SrInFeF₆ [P3m1] / SevenNet-0 (machine-learned potential) (remark: without LO-TO splitting) / highest Γ-point phonon frequency: 436 1/cm
Sr₃TaVO₈ [R3m] / HSE06 (remark: without LO-TO splitting) / highest Γ-point phonon frequency: 939 1/cm
LaIBr₂ [Cmc2₁], +1% axial strain in the [100] direction / CHGNet 0.3.0+D3(BJ) (machine-learned potential) (remark: doubtful: it relaxed to a cell whose proportions differ from the given one's by over 8%; without LO-TO splitting) / highest Γ-point phonon frequency: 118 1/cm
Co₂Fe [C2/c], +2.4% axial strain in the [010] direction / PBEsol (remark: without LO-TO splitting) / highest Γ-point phonon frequency: 308 1/cm
Fr₂BaCl₄ [I4/mmm], in the Fr₂PbCl₄ lattice / BLYP+SOC (remark: without LO-TO splitting) / highest Γ-point phonon frequency: 255 1/cm
Mg₃Cd₄S₅Se₂ [R3m], in the Mg₃Zn₄S₅Se₂ lattice / MACE-MPA-0 (machine-learned potential) (remark: without LO-TO splitting) / highest Γ-point phonon frequency: 421 1/cm
CsKAuP [Ama2], in the RbKAuP lattice / PBEsol (remark: without LO-TO splitting) / highest Γ-point phonon frequency: 322 1/cm
YRhPdZn [F4̄3m] / PBEsol (remark: without LO-TO splitting) / highest Γ-point phonon frequency: 194 1/cm
CsRbTl₂Hg₂S₄ [P2], (001) plane strained biaxially by -0.5% / PBEsol (remark: without LO-TO splitting) / highest Γ-point phonon frequency: 353 1/cm
K₄GaBr₅ [I4] / PBEsol (remark: without LO-TO splitting) / highest Γ-point phonon frequency: 127 1/cm
Sc₄InB₂S [P6̄m2] / PET-MAD-S 1.6 (machine-learned potential) (remark: without LO-TO splitting) / highest Γ-point phonon frequency: 518 1/cm
SrIn₅ [P6/mmm] / PBEsol (remark: without LO-TO splitting) / highest Γ-point phonon frequency: 132 1/cm
ordered ZnSe₀.₅Te₀.₅ [P3m1], under 2 GPa / PBEsol (remark: without LO-TO splitting) / highest Γ-point phonon frequency: 240 1/cm
RbCdClBr₂ [P2₁/m] / r²SCAN (remark: without LO-TO splitting) / highest Γ-point phonon frequency: 255 1/cm
3R-MoSe2 [R3m], -2.4% uniaxial strain along [0001] / rev-vdW-DF2 (remark: without LO-TO splitting) / highest Γ-point phonon frequency: 341 1/cm [expt.: MoSe2 (monolayer, P63/mmc): highest zone-centre phonon = 355.1 cm⁻¹ (monolayer, 4 K, near-resonant Raman)]
Ga₄Al₂BP₇ [R3m] / r²SCAN (remark: without LO-TO splitting) / highest Γ-point phonon frequency: 724 1/cm
MnCo₂Sn₃ [Cmmm], (100) plane strained biaxially by -1% / PET-OMat-S (machine-learned potential) (remark: without LO-TO splitting) / highest Γ-point phonon frequency: 261 1/cm
Mn₄Pt₃Ni [P4/mmm], in the Mn₄Co₃Ni lattice / PBEsol (remark: without LO-TO splitting) / highest Γ-point phonon frequency: 388 1/cm
B2 CoGa [Pm3̄m], +3% biaxial strain in (111), no Poisson relaxation / LDA (remark: without LO-TO splitting) / highest Γ-point phonon frequency: 245 1/cm
RbIn₂ [Imma], in the CsIn₂ lattice / PBEsol (remark: without LO-TO splitting) / highest Γ-point phonon frequency: 111 1/cm
RbBiSTe [R3m] / PET-OMat-S+D3(BJ) (machine-learned potential) (remark: without LO-TO splitting) / highest Γ-point phonon frequency: 210 1/cm
CaCu₄In [F4̄3m], +1.5% axial strain in the [001] direction / HSE06 (remark: without LO-TO splitting) / highest Γ-point phonon frequency: 231 1/cm
LiHfPdAl [F-43m] / PET-MAD-S 1.6+D3(BJ) (machine-learned potential) (remark: without LO-TO splitting) / highest Γ-point phonon frequency: 413 1/cm
K₂CaCdSb₂ [P4̄m2] / HSE06 (remark: without LO-TO splitting) / highest Γ-point phonon frequency: 207 1/cm
HfMnAuRh [F4̄3m], in the HfMnRuRh lattice / PET-OMat-S (machine-learned potential) (remark: without LO-TO splitting) / highest Γ-point phonon frequency: 202 1/cm
Cs₂GaF₅ [P4/mmm] / PBEsol (remark: without LO-TO splitting) / highest Γ-point phonon frequency: 492 1/cm
YZrAg₂ [Amm2] / PET-MAD-S 1.6 (machine-learned potential) (remark: without LO-TO splitting) / highest Γ-point phonon frequency: 170 1/cm
ordered Cs₀.₂K₀.₈Cl [Immm] / r2SCAN+D4 (remark: without LO-TO splitting) / highest Γ-point phonon frequency: 182 1/cm
ordered Ga₀.₅Al₀.₅N [R3m] / PET-OMAD-S (machine-learned potential) (remark: without LO-TO splitting) / highest Γ-point phonon frequency: 773 1/cm
RbCa₂Cl₅ [Immm], under 6 GPa / r2SCAN+D3(BJ) (remark: without LO-TO splitting) / highest Γ-point phonon frequency: 328 1/cm
MgCd3Hg2S6 [P3m1], +1.6% uniaxial strain along [11-20], other dimensions held / HSE06 (remark: without LO-TO splitting) / highest Γ-point phonon frequency: 359 1/cm
barium triselenide [P4/mbm] / PET-OMat-S+D3(BJ) (machine-learned potential) (remark: without LO-TO splitting) / highest Γ-point phonon frequency: 174 1/cm